First-principles data

Calculations on rock-salt ZrC with DFT (PBEsol) yield a mean atomic volume of 12.7 Å3/atom. In the lab, it shows a volume of 12.98 Å³/atom (298 K, diffraction).